With HSE06+D3(BJ), we obtain for C8H6N2O2Te4 (P-1) (pressurized to 1.5 GPa) a volume of 12.5 Å³/atom. With AM05, we obtain for SrBaO2 (P-6m2) (ε_[11-20] = +2%, uniaxial) a volume of 18.7 Å³/atom. Calculations on InGaZn2 (Pmma) with MACE-MPA-0 (machine-learned potential) yield a volume of 19.3 Å³/atom. Calculations on BiMg2KCsSb (Aem2) with optPBE-vdW yield a volume of 36.2 Å³/atom. Calculations on ZnCdMgSe2S (P1) with SevenNet-l3i5 (machine-learned potential) yield a volume of 25.5 Å³/atom. Calculations on SnAuPd2 (P4/mmm) with optB88-vdW yield a volume of 17.3 Å³/atom. Calculations on WZnN2 (P63/mmc) with r2SCAN yield a volume of 9.8 Å³/atom. Calculations on MgCaSrPAs (Cmc21) with PBEsol yield a volume of 25.3 Å³/atom. Calculations on pyrite iridium(IV) oxide ((001) plane strained biaxially by +1.5%) with PBEsol yield a volume of 9.8 Å³/atom. When unstrained IrO2 (P42/mnm) is measured, the volume is 10.68 Å³/atom (diffraction). With HSE06, we obtain for Al3ScGa2N4P2 (Cm) ((001) plane strained biaxially by +1%) a volume of 14.5 Å³/atom. Calculations on Ni2RhSc3Ge3 (Amm2) with PET-OMAD-S (machine-learned potential) yield a volume of 15.3 Å³/atom. Calculations on Ga4InP3Sb2 (Imm2) (ε_[001] = -0.8%, uniaxial) with HSE06 yield a volume of 24.5 Å³/atom. With WC, we obtain for Zn4S3Te (R3m) a volume of 21.2 Å³/atom. With HSE06, we obtain for paraelectric lithium metaniobate a volume of 10.5 Å³/atom. Experiment gives it a volume of 10.29 Å³/atom (diffraction). With HSE06, we obtain for Al2CaSe2S2 (P-4) a volume of 25.3 Å³/atom. Calculations on W3VS2Se4Te2 (P3m1) with r2SCAN+D3(BJ) yield a volume of 20.9 Å³/atom.